Calculations on Mo₃WO₁₂ in No. 8 ((001) plane strained biaxially by -1.2%) with GGA-PBEsol (remark: doubtful) yield a mean high-frequency relative permittivity of 6.009 and a static refractive index n(0) averaged over directions of 2.451.
Calculations on Cs₄HFBr₂ in No. 10 with GGA-PBEsol yield a volume of 36 Å³/atom.
Calculations on HfSi₂GeO₈ in No. 35 (at 3 GPa) with r²SCAN yield a longest Si bond length in the first coordination shell of 1.894 Å and a (V − V_0)/V_0 of -1.127 %.
Calculations on ScTiO in No. 129 with LDA yield a calculated band gap E_g of 0.0 eV.
With HSE06+D3, we obtain for 2H-WS₂ in No. 194 (shear strain of +2.25% between the [112̄0] and [0001] directions) a calculated minimum vertical band gap of 2.324 eV, a ΔE vs. the undeformed cell of 0.336 meV per atom and a τ_shear of 0.256 GPa. Measurements on unstrained WS2 (P63/mmc) find a smallest direct gap of 2.0 eV (300 K, A exciton transition energy, exciton binding not added).
With LDA, we obtain for ScRhGa in No. 187 a N(E) within ~0.2 eV of E_F of 0.681 states/eV per atom and a Fermi velocity averaged over the Fermi surface of 4.445 10⁵ m/s.
With LDA, we obtain for VNi₆Bi in No. 123 (biaxially strained by -3% in the (001) plane, cell otherwise fixed) a ΔE vs. the undeformed cell of 34.29 meV per atom and an average of the two in-plane principal stresses (tension taken as positive) of -16.94 GPa.
Calculations on BaAsO₃ in No. 225 with GGA-PBEsol yield an E_f of -2.0 eV atom⁻¹.
With HSE, we obtain for Au₃PS₄ in No. 215 (remark: doubtful) a calculated minimum vertical band gap of 1.342 eV.
With HLE17, we obtain for ZrNH in No. 216 a calculated minimum vertical band gap of 2.362 eV.
With HSE06+D3(BJ), we obtain for 2H-SnS₂ in No. 164 (shear strain of +1.2% between the [0001] and [112̄0] directions) a calculated band gap E_g of 2.3 eV. Experiment gives unstrained SnS2 (2H polytype, hexagonal layered, P-3m1) a band gap of 2.25 eV (single crystal, 300 K, FTIR optical absorption).
With r²SCAN, we obtain for ZrReSn₂S₈ in No. 12 a volume of 23 Å³/atom.
With LAK, we obtain for CaSn₂ in No. 164 (uniaxial [112̄0] strain of +4.5%, laterally clamped) a calculated band gap E_g of 0.0 eV.
Calculations on zinc-blende GaSb with r²SCAN yield a cell length a of 6.133 Å, a D_calc of 5.513 g/cc, an average nearest-neighbor distance ⟨d_NN⟩ of 2.656 Å, a min. Ga–1NN distance of 2.656 Å and a longest Ga bond length in the first coordination shell of 2.656 Å. Experimentally, GaSb (F-43m) has a = 6.096 Å (cubic, 300 K) and a density of 5.62 g/cm³ (zincblende).
With HSE, we obtain for Al₂O₃ in No. 194 (fixed Ga₂O₃ cell) a calculated band gap E_g of 5.0 eV. When unstrained Al2O3 (sapphire, R-3c) is measured, the band gap is 9.0 eV (300 K).
With r2SCAN+D3(BJ)-ATM, we obtain for Li₃Sc₃Ag₃Al₂Ga in No. 44 ((001) plane strained biaxially by -1%) (remark: doubtful: so small a gap may close between the k-points) a calculated band gap E_g of 0.0 eV.